DFT results

Within DFT (PBEsol), trigonal In3AlGa2As3Sb3 in P31m is found to have a volume per atom of 28.5 Å³/atom.

Within PBE+U, trigonal Sr5V5O14 in P-3m1 is found to have a volume per atom of 14.0 Å³/atom.

trigonal NbMoSnC in P-3m1 was studied in DFT (r2SCAN), where its volume per atom equals 15.3 Å³/atom.

trigonal TiMo2Se2Te4 in P3m1 was studied in rVV10, where its volume per atom equals 25.8 Å³/atom.

Within GFN1-xTB (tight binding), rhombohedral Bi2Se2Te in R3m is found to have a volume per atom of 27.1 Å³/atom. Measurements on Bi2Se2Te (R-3m) find a volume of 29.43 Å³/atom (diffraction).

tetragonal SrHfO3 in I4/mcm was studied in PET-OMAD-S (machine-learned potential), where its volume per atom equals 13.4 Å³/atom.

Within PET-OMat-S (machine-learned potential), trigonal Au5Ag4Sb in P3m1 (P = 4 GPa) is found to have a volume per atom of 20.2 Å³/atom.

Within DFT (r2SCAN), Fe13Ga3 in Amm2 (at 5 GPa) is found to have a volume per atom of 11.7 Å³/atom.

Within rVV10, monoclinic C7H4Cl2O in P21 (P = 2 GPa) is found to have a volume per atom of 11.0 Å³/atom. As measured, C7H4Cl2O (P21) at ambient pressure has a volume of 12.56 Å³/atom (120 K, diffraction).

Within DFT (r2SCAN), cubic BeSrCaFeO6 in F-43m is found to have a volume per atom of 12.4 Å³/atom.

trigonal Mn2GeBr6 in P-31c was studied in rev-vdW-DF2, where its volume per atom equals 27.4 Å³/atom.

Within MS0, NiAs-type CrTe is found to have a volume per atom of 23.2 Å³/atom. In the lab, it shows a volume of 21.31 Å³/atom (diffraction).